- pyrochlore yttrium hafnate: r²SCAN+rVV10 V/N 12.9 Å³/atom
- monoclinic V2MnO7 (P21): r²SCAN+U V/N 14.2 Å³/atom
- monoclinic Hf3Sc6Y2S9 (Cm): r²SCAN V/N 20.3 Å³/atom
- cubic ZnRhNiCo (F-43m): r²SCAN V/N 12.3 Å³/atom
- NiPt2 (Pnma): r²SCAN V/N 14.0 Å³/atom
- ZrCu2As2 (P-3m1): r²SCAN V/N 17.1 Å³/atom
- rock-salt yttrium mononitride: r²SCAN+rVV10 V/N 14.6 Å³/atom [measured: volume 14.50 Å³/atom (diffraction)]
- monoclinic scandium(III) oxide (C2/m): r²SCAN V/N 12.0 Å³/atom [measured: Sc2O3 (Ia-3): volume 11.92 Å³/atom (diffraction)]